Calculated properties

At the PBE level, Ti$_2$TaVGe$_4$Si$_4$ (C222, #21) shows a volume of 14.9 Å³/atom.
At the SevenNet-l3i5 (machine-learned potential) level, Pd2TeSe3 (P21) shows a volume of 25.0 Å³/atom.
According to r2SCAN, ZnIn3Se3S (Pm-3m) has a volume of 22.8 Å³/atom.
At the PET-OMat-S (machine-learned potential) level, B$_3$N$_2$P (P3m1, #156) shows a volume of 7.7 Å³/atom.
According to PBEsol, Sr$_2$NbPbO$_6$ (P4/mmm, #123) has a volume of 14.6 Å³/atom.
At the MACE-MPA-0 (machine-learned potential) level, SrI2 (Pnma) shows a volume of 45.0 Å³/atom. Measurements on it find a volume of 42.38 Å³/atom (diffraction).
According to PET-OMat-S (machine-learned potential), GaBN$_2$ (P3m1, #156) has a volume of 8.8 Å³/atom.
At the SevenNet-l3i5 (machine-learned potential) level, HgZn$_2$O$_3$ (Cm, #8) shows a volume of 14.3 Å³/atom.